First-principles data

compound & space group & case & measured & functional & remark & V/N [Å^3/atom] \\
\hline
trigonal Zn2AsBr & P3m1, no. 156 & ε_biax = -1.5% in the (11-20) plane & - & DFT-LDA & - & 23 \\
SiO2 & C2221 & +2% biaxial strain in the (001) plane & unstrained SiO2 (C2221): volume = 15.08 Å³/atom (diffraction) & DFT (PBEsol) & - & 14 \\
monoclinic Sc4InN5 & C2/m, no. 12 & ε_biax = -1.6% in the (001) plane & - & DFT (PBE) & - & 12 \\
rhombohedral ZnGePAs & R3m, no. 160 & - & - & PET-OMAD-S (machine-learned potential) & - & 21 \\
rhombohedral Co4GeSi3 & R3, no. 146 & -2% uniaxial strain parallel to [1-100] & - & GFN1-xTB (tight binding) & - & 12 \\
InGaSTe & Fmmm & at 4 GPa & - & DFT-LDA & doubtful: the k-mesh, or the interpolation on it, may be too coarse & 22 \\
vacancy-ordered double perovskite Rb2SnBr6 & - & ε_biax = -2.25% in the (001) plane & - & r2SCAN meta-GGA & - & 34 \\
TiMoC & P3m1 & -1.2% biaxial strain in the (10-10) plane & - & DFT (PBE) & - & 12 \\
bct Sn & I4/mmm, no. 139 & - & volume = 29.51 Å³/atom (diffraction) & DFT-LDA & - & 26 \\
MoSi2-type Hf2Cu & I4/mmm, no. 139 & - & volume = 18.64 Å³/atom (diffraction) & LAK & - & 19 \\
rhombohedral Ge3Si3N8 & R3, no. 146 & -2.4% uniaxial strain parallel to [0001] & - & MACE-MPA-0 (machine-learned potential) & - & 11 \\
orthorhombic SrCaAsI & Pmm2, no. 25 & - & - & DFT (PBEsol) & - & 43 \\
orthorhombic W2GeSiO8 & Pmmm, no. 47 & - & - & DFT (PBE) & - & 10 \\
PrRe2Fe6Ni4 & Immm & - & - & DFT (PBE) & - & 13 \\
trigonal PbGe2SnTe5 & P3m1, no. 156 & ordered P3m1 structure with 20% unlike-atom pairs & - & rev-vdW-DF2 & - & 30 \\
Cu5Ni & P-6m2 & - & - & DFT (PBE) & - & 12 \\